r²SCAN gives Ca5Ga2As6 (space group No. 55) a static dielectric constant of 18.
r²SCAN predicts that OsPS (space group No. 14) has a static dielectric constant of 21.
r2SCAN+rVV10 gives RbBe2(BO3)F2 (space group No. 155) a static dielectric constant of 5.
r2SCAN+rVV10 gives Tl4ZrS4 (space group No. 2) a static dielectric constant of 27.
r2SCAN+rVV10 gives CsSrI3 (space group No. 63) a static dielectric constant of 6.
r2SCAN+rVV10 predicts that HgPtS2 (space group C2/m) has a static dielectric constant of 12.
r²SCAN predicts that Ho3TaO7 (space group No. 20) has a static dielectric constant of 22.
r²SCAN predicts that Tl2CaS2 (space group P-3m1) has a static dielectric constant of 14.
r2SCAN+rVV10 predicts that HgPdS2 (space group No. 14) has a static dielectric constant of 14.
r²SCAN gives Cu2CoRhO4 (space group No. 12) a static dielectric constant of 12.
r²SCAN gives half-Heusler LiCdP a static dielectric constant of 16.
r²SCAN predicts that KV3O6(SeO3)(TeO3) (space group P63) has a static dielectric constant of 14.
r²SCAN predicts that ScCN2H(CN2) (space group No. 8) has a static dielectric constant of 9.
r²SCAN predicts that KMgCl3 (space group No. 127) has a static dielectric constant of 10.
r2SCAN+rVV10 gives Li2Ca3Ge2Te6 (space group No. 166) a static dielectric constant of 73.
r2SCAN+rVV10 gives Cs3ScGe3Cl12 (space group No. 160) a static dielectric constant of 12.
r2SCAN+rVV10 predicts that triclinic Mg2B2O5 has a static dielectric constant of 7. In the lab, it shows a static permittivity of 6.6 (polycrystal, 97% dense, dielectric resonator).
r2SCAN+rVV10 gives K3SrB5O10 (space group No. 2) a static dielectric constant of 6.
r²SCAN gives ZrTi2S6 (space group C2/m) a static dielectric constant of 83.
r²SCAN gives RbBe2F5 (space group No. 5) a static dielectric constant of 4.
r2SCAN+rVV10 predicts that MgAl2Te4 (space group No. 227) has a static dielectric constant of 13.
r²SCAN predicts that B2O3 (space group No. 43) has a static dielectric constant of 4. Experimentally, B2O3 (amorphous) has a static permittivity of 3.2 (trace sodium oxide impurity).
r²SCAN gives Na2AgAlP2 (space group No. 72) a static dielectric constant of 14.
r²SCAN predicts that KYO2 (space group R-3m) has a static dielectric constant of 13.